First-principles data

[DFT-PBEsol] Ca2ScPd3, (101) film, about 10 Å thick (on the ordered crystal's own axes), with Sr for the outermost Ca: work function = 3.04 eV
[DFT-PBEsol] L10 FeNi, Re on the Ni site, 1 of 16 replaced (remark: doubtful): density of states within about 0.4 eV of the Fermi level = 0.895 states/eV per atom, spin polarisation near the Fermi level = -17.78 %, net spin moment of the cell = 47 μB, largest spin moment on one atom = 2.534 μB
[DFT (LDA)] PdRuGeSi (Pmn2_1, #31), Zn on the Si site, 1 of 8 replaced (remark: doubtful: it includes the strain energy of another functional's geometry): substitution energy = 1.45 eV
[DFT-HSE06] GaMn2Ge(110) (I4mm, #107), thickness t = 3.8 Å: calculated band gap = 0.00 eV
[AM05] K4PtP2 (R-3m), Sr substituting for K (6-fold site), 1 in 16 (remark: doubtful: it includes the strain energy of another functional's geometry): substitution energy = -1.22 eV
[vdW-DF3-opt2] WV (Pm-3m, #221), neutral W monovacancy, 32-site supercell, μ_W at the W-rich limit (remark: doubtful: it includes the strain energy of another functional's geometry): formation energy = 3.82 eV
[HSEsol] ordered HfS1.5Se0.5 (P-3m1, #164), nanosheet, layer number N = 1: ionization potential = 6.69 eV
[DFT (LDA)] ordered WSe1.5Te0.5 (Pm, #6), nanosheet, number of layers: 2: calculated band gap = 0.00 eV
[DFT-r2SCAN] Co2VNb (P4/mmm, #123), Fe on the Co site, 1 of 16 replaced (remark: doubtful: the cell isn't fully relaxed): density of states within about 0.4 eV of the Fermi level = 0.676 states/eV per atom, spin polarisation near the Fermi level = 49.99 %, net spin moment of the cell = 30.01 μB, largest spin moment on one atom = 1.789 μB
[DFT-PBEsol] NiPdGe (P4/nmm, #129), Sb on the Pd site, 1 of 8 replaced: substitution energy = 3.07 eV
[DFT-PBEsol] RuWHfC (P-6m2, #187), neutral W monovacancy, 32-atom supercell: density of states within about 0.4 eV of the Fermi level = 0.578 states/eV per atom
[N12] Fe8Sc3Mg (R3m, #160), neutral antisite Mg on the Sc sublattice (next to 12 Fe, 1 Mg and 3 Sc), 36-atom supercell, elemental reference states (remark: doubtful: it includes the strain energy of another functional's geometry): formation energy = 1.05 eV
[DFT-r2SCAN] ordered NaNbSe1.5S0.5(11-20) (P3m1, #156), thickness t = 7.0 Å: surface energy = 1.08 J/m2
[r2SCAN+rVV10] lithium stannate(100) (Cmc2_1, #36), thickness t = 15.1 Å (remark: doubtful: it includes the strain energy of another functional's geometry): surface energy = 0.80 J/m2
[DFT-HSE06] Bi6LaCa (P4/mmm, #123), Si on the Bi site (next to 8 Bi and 4 Ca), 1 of 24 replaced (remark: doubtful: it includes the strain energy of another functional's geometry): substitution energy = 1.29 eV
[r2SCAN+rVV10] Ga2Sn2Bi (I4/mmm), (101) surface, 3.8 Å film (remark: doubtful: it includes the strain energy of another functional's geometry): surface energy = 0.64 J/m2
[DFT-PBEsol] SrB2MnO6 (R-3), N substituting for O, 1 in 24: net spin moment of the cell = 11 μB, largest spin moment on one atom = 2.549 μB
[DFT-HSE06] ilmenite-type LN (R-3, #148), Co on the Li site, with 25% cobalt: calculated gap between filled and empty levels = 1.459 eV, net spin moment of the cell = 2 μB, largest spin moment on one atom = 2.253 μB
[OFR2] Al4Pd2LaSi (P4/nmm, #129), Cu on the Si site, 1 of 4 replaced (remark: doubtful: it includes the strain energy of another functional's geometry): substitution energy = 1.16 eV
[DFT-r2SCAN] MoNb4(110) (I4/m, #87), thickness t = 10.3 Å: work function = 3.69 eV
[MS2] InAgCdMgS4 (Cm, #8) (remark: doubtful: it includes the strain energy of another functional's geometry): energy of mixing from Mg2AgInS4 and Cd2AgInS4 in the Cm structure = -0.839 meV/atom
[DFT-r2SCAN] ordered Mg0.5Zn0.5Se (Pmn2_1, #31): lattice constant a = 4.097 Å, lattice constant b = 8.234 Å, lattice constant c = 5.803 Å
[DFT-r2SCAN] PtAl4Si (R-3m), (10-10) surface, 6.1 Å film: surface energy = 1.29 J/m2
[BEEF-vdW] ordered Mg0.2Cd0.8S0.4Te0.6(11-20) (R3m, #160), thickness t = 6.6 Å: calculated smallest direct gap = 1.629 eV
[r2SCAN+SOC] molybdenum mononitride (P3m1, #156), Pb on the Mo site, 1 of 18 replaced: substitution energy = 4.71 eV
[DFT-PBEsol] MoTa2N3(10-10) (P-62m, #189), thickness t = 13.4 Å: surface energy = 2.97 J/m2
[rev-vdW-DF2] MoW2S4Te2 (Cm, #8): volume = 20.4 Å³/atom
[optB86b-vdW] CaSnO3 (Cmcm), (110) surface, 9.0 Å film: calculated smallest direct gap = 1.693 eV
[DFT-HSE06] MnCu2GeS4 (Fmm2, #42): largest spin moment on one atom = 4.391 μB [lab value: MnCu2GeS4 (Pmn21): ordered moment = 4.3 μB (for Mn, neutron diffraction)]
[DFT-PBEsol] Fr2AlSb2 (C2/c), neutral Al vacancy, 30-atom cell, from the pure elements (remark: doubtful: it relaxed to a cell whose proportions differ from the given one's by over 8%): formation energy = 0.55 eV
[r2SCAN+SOC] ZnPdSrGe2(100) (I-4m2, #119), thickness t = 6.4 Å: surface energy = 1.03 J/m2
[DFT-r2SCAN] HfTiNbN3 (P3m1), (11-20) surface, 4.6 Å film: mean distance to the nearest neighbour = 2.083 Å, distance between the film's outermost nuclei = 3.174 Å, shortest distance between two atoms = 2.006 Å